Calculated properties

1. Mg3ZnSe4 in P-43m: PET-OMat-S (machine-learned potential) Voigt–Reuss–Hill shear modulus 18.56 GPa, VRH-averaged elastic modulus E 49.21 GPa, C11 62.60 GPa, C12 39.35 GPa, C44 25.39 GPa, νH 0.326
2. Ga2InBAs4 in Pm, No. 6: PBEsol mass per unit volume 5.462 g/cm³, mean NN distance 2.293 Å, lattice parameter along the a axis 6.509 Å, lattice constant b 3.881 Å, lattice constant c 6.797 Å, angle β between the conventional lattice vectors a and c 90.12 deg
3. YH3 (yttrium trihydride) in Pm-3m, No. 221: PET-OMat-S (machine-learned potential) volume 19 Å³ per atom [measured: YH3 (P-3c1): volume = 9.57 Å³/atom (diffraction)]
4. SnSb2Se2Te2 in R3m: rev-vdW-DF2 formation energy from the elements -0.2 eV per atom
5. Tl3AlGa2S3Se3 in Cm: r2SCAN+D3(BJ) mass per unit volume 5.995 g/cm³, mean NN distance 2.498 Å, lattice parameter along the a axis 6.618 Å, lattice constant b 11.46 Å, lattice constant c 8.420 Å, angle β between the conventional lattice vectors a and c 105.2 deg
6. Sn4SSe3 in Cm, No. 8: r2SCAN+rVV10 (remark: doubtful: the k-mesh, or the interpolation on it, may be too coarse) energy relative to the ordered Pm structure -0.131 meV per atom
7. NbWCo6 in P-6m2, No. 187, biaxially strained by +1.2% in the (0001) plane: MACE-MPA-0 (machine-learned potential) volume 12 Å³ per atom
8. Hg11Ga4P4Cl16 in C2/m, No. 12, under uniaxial strain of +2% in the [001] direction, other dimensions fixed: r2SCAN+D4 (remark: doubtful) mh* (harmonic average over directions) 2.274 mₑ
9. BN (boron nitride), freestanding sheet: LDA lowest ω_opt(Γ) (< 0 if imaginary) 819.6 cm^-1
10. Cd4S3Se in Pmm2, +1.6% biaxial strain in the (001) plane, other dimensions held: WC calculated minimum direct band gap 0.617 eV
11. Hf2AuAl3 in R-3m, +2.4% biaxial strain in the (11-20) plane: LDA electronic DOS in a window of about ±0.2 eV centered on the Fermi energy 0.698 states/eV per atom, energy relative to the unstrained structure 17.64 meV per atom, average in-plane normal stress (+ tensile, − compressive) 6.803 GPa
12. VTeSe in P3m1, No. 156, with the lattice vectors of NiTeSe: LDA electronic DOS in a window of about ±0.2 eV centered on the Fermi energy 0.865 states/eV per atom, mean Fermi velocity ⟨vF⟩ 2.154 10⁵ m/s, near-EF spin polarization 65.53 %, maximum local spin moment 1.148 μ_B
13. Zn2AgBiO4 in Pmc21, No. 26: MACE-MPA-0 (machine-learned potential) Voigt–Reuss–Hill shear modulus 15.13 GPa, VRH-averaged elastic modulus E 42.34 GPa, νH 0.399, aggregate compressional wave velocity VP 3.472 km s⁻¹, polycrystalline transverse sound velocity 1.421 km s⁻¹, Debye temperature (elastic) 197.8 K
14. GeBr4 (germanium tetrabromide) in P21/c, No. 14, under an applied pressure of 3 GPa: r2SCAN+D3(BJ) (remark: doubtful) effective mass of electrons 2.18 mₑ
15. Zr2NbC3 in P-3m1, No. 164: PBE formation energy from the elements -0.8 eV per atom
16. ε-FeSi in P213: PBEsol volume 11 Å³ per atom